Simulation summary

Crystal  Symmetry  Case  Theory  Volume [Å³/atom]  lab value
AlB3N2As2  Pmm2  -  DFT (LDA)  13.0  -
CoCu  P3m1  +1.5% biaxial strain in the (0001) plane  MEAM (force field)  11.7  -
GaN  P63/mmc  at 10 GPa  GFN1-xTB (tight binding)  11.6  GaN (P63mc) at ambient pressure: volume 11.52 Å³/atom (diffraction)
GeSi5C5Sn  R3  -  DFT-PBE  12.9  -